How well do first-principles methods describe CdMoTeO6 (P-421m)?

Lattice constant a. In the lab it is 5.284 Å (powder X-ray diffraction) and 5.286 Å (tetragonal). Calculations give 5.279 Å with PBE0, 5.368 Å with BEEF-vdW, 5.201 Å with DFT-LDA, 5.339 Å with B3LYP, 5.284 Å with DFT (r2SCAN), 5.314 Å with optB88-vdW, 5.276 Å with vdW-DF-cx, 5.261 Å with r²SCAN+rVV10, 5.272 Å with hybrid DFT (HSE06), 5.41 Å with BLYP, 5.342 Å with DFT (PBE), 5.265 Å with DFT (PBEsol), 5.27 Å with SCAN and 5.293 Å with optB86b-vdW.

Band gap. Measurements give 3.59 eV (tetragonal). Calculations give 5.07 eV with PBE0, 3.31 eV with PBEsol with ACBN0's U's, on the r²SCAN+rVV10 structure, 3.25 eV with BLYP, 2.85 eV with DFT (PBEsol), 5.27 eV with r²SCAN0, on the r²SCAN+rVV10 structure, 3.53 eV with DFT (r2SCAN), 3.14 eV with DFT (PBE), 5.02 eV with DD-r²SCANH with spin-orbit coupling, on the r²SCAN+rVV10 structure, 2.93 eV with DFT-LDA, 3.52 eV with r²SCAN, corrected for spin-orbit coupling, 9.49 eV with LC-ωPBE, on the r²SCAN+rVV10 structure, 5.32 eV with G₀W₀@HSE06, on the r²SCAN+rVV10 structure, 3.49 eV with LAK, on the r²SCAN+rVV10 structure and 3.98 eV with r²SCAN with its own U and V, on the r²SCAN+rVV10 structure.

Lattice constant c. In the lab it is 9.059 Å (powder X-ray diffraction) and 9.066 Å (tetragonal). Calculations give 8.998 Å with DFT (PBEsol), 9.075 Å with SCAN, 9.128 Å with DFT (r2SCAN), 9.077 Å with PBE+D3(BJ), 9.133 Å with r²SCANh, 9.353 Å with hybrid DFT (HSE06), 9.22 Å with LAK, 9.9 Å with BLYP, 8.998 Å with vdW-DF-cx, 9.125 Å with MS2, 9.355 Å with PBE0, 9.467 Å with DFT (PBE), 9.613 Å with B3LYP and 8.754 Å with DFT-LDA.